DFT results

compound; symmetry; system; theory; result; lab value
Ra4Bi3; I-43d; -; r2SCAN+rVV10; V/N 46 Å3/atom; -
HfNbC2; P4/nmm; -; PBEsol; "crystallographic density D_x 10.59 g/cm³; E_compound − E_competing phases 21 meV/atom; density of states at the Fermi level 0.31 per eV per atom"; -
rhombohedral LuMo(PO4)3(11-20); R3c; -; r2SCAN; VBM depth below vacuum 8.4 eV; -
X2-Dy2SiO5; -; -; r2SCAN; incompressibility 117 GPa; -
orthorhombic iron disilicide; -; -; r2SCAN; "crystallographic density D_x 5.08 g/cm³; E_compound − E_competing phases -100 meV/atom; crystal binding energy relative to isolated atoms 4.95 eV/atom"; density = 4.74 g/cm³
trigonal RuRh; P-3m1; -; r2SCAN; "crystallographic density D_x 12.43 g/cm³; E_compound − E_competing phases -2 meV/atom; crystal binding energy relative to isolated atoms 5.88 eV/atom; density of states at the Fermi level 1.02 per eV per atom"; -
HgAl2S4; P-42c; -; r2SCAN+rVV10; incompressibility 46 GPa; -
SrSmInSeS3; Pnma; -; derived from HSE06, and from the study of doping limits (r2SCAN+rVV10, against HSE06's band edges); separation of the n-type and p-type Fermi-level pinning energies 1.21 eV; -
PrMnNi4; F-43m; -; r2SCAN; incompressibility 133 GPa; -
tetragonal Cu4Be3Sn; P4/nmm; -; r2SCAN+rVV10; V/N 12 Å3/atom; -
Nb9B2N8; P-6m2; -; r2SCAN; V/N 11 Å3/atom; -
Li2Mo3S4; P-1; -; r2SCAN; "crystallographic density D_x 4.77 g/cm³; E_compound − E_competing phases 39 meV/atom; crystal binding energy relative to isolated atoms 4.58 eV/atom"; -
tetragonal Rh2Hg5As4; P4/mnc; -; r2SCAN+rVV10; calculated electronic band gap 0.0 eV; -
cubic Pd3TeO6; Ia-3; -; r2SCAN; "crystallographic density D_x 7.28 g/cm³; E_compound − E_competing phases 179 meV/atom; crystal binding energy relative to isolated atoms 3.71 eV/atom"; -
monoclinic In2P2O7; P2_1/c; -; r2SCAN+rVV10; V/N 14 Å3/atom; volume = 14.54 Å³/atom (diffraction)
YFeB4; Pbam; -; r2SCAN; incompressibility 195 GPa; -
tetragonal K3Nb4W18Bi4; P4/mmm; -; r2SCAN+rVV10; magnetic moment per atom 0.0 Bohr magnetons per atom; -
beta-SrCN2; R-3m; -; HSEsol; formation enthalpy -0.9 eV/atom; SrCN2 (phase not stated): formation enthalpy = -72.5 kcal/mol (298 K)
cubic Ca6TiO8; Fm-3m; -; r2SCAN; incompressibility 115 GPa; -
monoclinic Ga2(NH2)F5; C2; -; r2SCAN; magnetic moment per atom 0.0 Bohr magnetons per atom; -
triclinic Sn4B2O11; P-1; -; r2SCAN; "crystallographic density D_x 5.73 g/cm³; E_compound − E_competing phases 52 meV/atom; crystal binding energy relative to isolated atoms 5.35 eV/atom"; -
cubic Cu4TiTe4; P-43m; -; r2SCAN; V/N 24 Å3/atom; -
Zr3As; P42/n; (100) surface; r2SCAN; surface formation energy 1.8 J/m2; -
orthorhombic Pb4O3I2; Pbam; -; r2SCAN+rVV10; "crystallographic density D_x 7.66 g/cm³; E_compound − E_competing phases 41 meV/atom; crystal binding energy relative to isolated atoms 3.75 eV/atom"; -